Nb4WCr3N4 (P4mm), neutral Nb vacancy (site 2 of 4), 48-atom cell by r2SCAN+rVV10 → density of states within about 0.4 eV of the Fermi level 0.383 states/eV per atom
Mg4AuSn (#166), Mn_Mg (10-fold site), on 1 of 16 sublattice sites by r²SCAN → density of states within about 0.4 eV of the Fermi level 0.373 states/eV per atom, spin polarisation near the Fermi level -6.42 %, largest spin moment on one atom 4.412 μB
CsTe2O6 (#227), V_Te×, supercell size: 36 atoms by mBEEF → density of states within about 0.4 eV of the Fermi level 0.539 states/eV per atom
Pd2Si (#157), Bi_Pd (4-fold site), on 1 of 18 sublattice sites by HSE → density of states within about 0.4 eV of the Fermi level 0.201 states/eV per atom
orthorhombic LaTiO3, Cd_La, with 12.5% cadmium by r2SCAN+D3(BJ) → density of states within about 0.4 eV of the Fermi level 0.397 states/eV per atom
3R-AgNiO2 (#166) by r²SCAN → density of states within about 0.4 eV of the Fermi level 0.400 states/eV per atom, spin polarisation near the Fermi level 99.29 %, largest spin moment on one atom 0.991 μB [measured: AgNiO2 (2H delafossite, charge-ordered tripled cell, P6322): ordered moment 1.552 μB (for Ni, 4 K, neutron powder diffraction)]
SrCuGaN (#129) by HSE → density of states within about 0.4 eV of the Fermi level 0.230 states/eV per atom
Mo8C3P (#89) by r²SCAN → density of states within about 0.4 eV of the Fermi level 0.644 states/eV per atom
Mn2FePt2Ni7 (#65), V_Ni× (next to 4 Mn, 4 Ni and 4 Pt), supercell size: 24 atoms by GGA-PBEsol → density of states within about 0.4 eV of the Fermi level 0.964 states/eV per atom, spin polarisation near the Fermi level -3.54 %, net spin moment of the cell 28.04 μB, largest spin moment on one atom 3.357 μB
Ni5S5O3 (#8) by r²SCAN → density of states within about 0.4 eV of the Fermi level 0.554 states/eV per atom
GdRu3B2 (P6/mmm), neutral Gd vacancy, 36-atom cell by r2SCAN+SOC → density of states within about 0.4 eV of the Fermi level 0.670 states/eV per atom, net spin moment of the cell 28.66 μB, largest spin moment on one atom 6.848 μB, largest orbital moment on one atom, in size 0.033 μB
Ta2Mo (#139), H_i×, supercell size: 27 atoms by BLYP → density of states within about 0.4 eV of the Fermi level 0.838 states/eV per atom
Sc2CuSi3 (Fmmm), Y substituting for Sc (next to 2 Cu and 10 Si), 1 in 12 by GGA-PBEsol → density of states within about 0.4 eV of the Fermi level 0.348 states/eV per atom
Mo2Si3C5 (#8), V_Mo×, supercell size: 30 atoms by GGA-PBEsol (remark: doubtful: the average over energy may be far from the value at the Fermi level itself, and can even change the other way) → density of states within about 0.4 eV of the Fermi level 0.399 states/eV per atom
La6SnP2Se3 (#2), S_Se (site 1 of 2), on 1 of 9 sublattice sites by GGA-PBEsol → density of states within about 0.4 eV of the Fermi level 0.395 states/eV per atom
beta1-Cu3Al (#225), Mo_Al, on 1 of 8 sublattice sites by WC → density of states within about 0.4 eV of the Fermi level 0.400 states/eV per atom, spin polarisation near the Fermi level -3.44 %, net spin moment of the cell 1.788 μB, largest spin moment on one atom 1.034 μB
Ta3NbMo4 (#123), Ti_Ta (site 3 of 3), on 1 of 12 sublattice sites by r2SCAN+SOC → density of states within about 0.4 eV of the Fermi level 0.777 states/eV per atom
La2Cu8AlIn (Immm) by BEEF-vdW → density of states within about 0.4 eV of the Fermi level 0.531 states/eV per atom
Sr2FeNiO6 (Fm-3m), neutral Fe-on-Ni antisite, 40-atom cell by vdW-DF (remark: doubtful) → density of states within about 0.4 eV of the Fermi level 0.393 states/eV per atom, spin polarisation near the Fermi level -22.48 %, net spin moment of the cell 19.68 μB
SrRhF6 (R-3m), neutral F vacancy, 24-atom cell by HSE → density of states within about 0.4 eV of the Fermi level 0.030 states/eV per atom, spin polarisation near the Fermi level -43.33 %, net spin moment of the cell 2 μB, largest spin moment on one atom 0.681 μB
Ni10InSn5 (#71) by HSE → density of states within about 0.4 eV of the Fermi level 0.364 states/eV per atom
Pt4NiCu11 (#69), V_Cu× (site 4 of 5), supercell size: 32 atoms by GGA-PBEsol → density of states within about 0.4 eV of the Fermi level 0.716 states/eV per atom
HfFeB4 (Cmmm), S substituting for B (site 2 of 3), 1 in 16 by DFT-LDA → density of states within about 0.4 eV of the Fermi level 0.385 states/eV per atom
C54-TiSi2, Sb_Ti, on 1 of 12 sublattice sites by HLE17 → density of states within about 0.4 eV of the Fermi level 0.431 states/eV per atom
TaNb7N4 (#156), B_N (site 2 of 4), on 1 of 16 sublattice sites by r²SCAN → density of states within about 0.4 eV of the Fermi level 0.420 states/eV per atom
Hf2VN3 (#164), Ta_V, on 1 of 4 sublattice sites by HSE12s (remark: doubtful) → density of states within about 0.4 eV of the Fermi level 0.292 states/eV per atom
B20 PtAl, Ga_Pt, on 1 of 16 sublattice sites by r2SCAN+SOC → density of states within about 0.4 eV of the Fermi level 0.196 states/eV per atom
hexagonal NbB2 by GAM → density of states within about 0.4 eV of the Fermi level 0.302 states/eV per atom
TiMoS4 (#187), Hf_Ti, on 1 of 4 sublattice sites by DFT-LDA → density of states within about 0.4 eV of the Fermi level 0.266 states/eV per atom
TaTi3Rh4Cu16 (#215) by GGA-PBEsol → density of states within about 0.4 eV of the Fermi level 0.584 states/eV per atom, energy of mixing from TaRhCu4 and TiRhCu4 in the F-43m structure -1.379 meV/atom
PdAgTl2Cl6 (#225), Tl_Ag×, supercell size: 40 atoms by GGA-PBEsol → density of states within about 0.4 eV of the Fermi level 0.212 states/eV per atom
W2P3 (#12), Se_P (site 1 of 3), on 1 of 18 sublattice sites by HSE → density of states within about 0.4 eV of the Fermi level 0.246 states/eV per atom